1. Sc5MoTcC7 in #38: r²SCAN density 4.82 g/cm³, cohesive energy 6.68 eV/atom, states at Fermi level 0.247 per eV per atom
2. skutterudite Co2Ge3Te3: r²SCAN calculated band gap 0.71 eV [experiment: band gap 0.77 eV (n-type)]
3. zinc monoarsenide in #61, (111) surface: r²SCAN ionization potential 4.57 eV
4. BaSrGaNbO6 in F-43m, (110) surface, another cut: r²SCAN (remark: may be polar) surface energy 3.45 J/m2
5. pyrite-type ruthenium(IV) sulfide in #205, temperature: 600, bands: hse06, doping: 21: r²SCAN's bands fitted to HSE06's (with spin-orbit coupling) band gap of the bands used, in HSE06 with spin-orbit coupling, negative for an overlap 1.92 eV
6. Cs4AuCl3 in Im-3m: r²SCAN magnetic moment 0.00 μB/atom
7. Ti4MoN4 in #87: r²SCAN volume 10.4 Å³/atom
8. AsP in #156: HSE calculated least direct gap 1.95 eV [experiment: AsP (alloy, Cmce): band gap 0.23 eV (FTIR absorption)]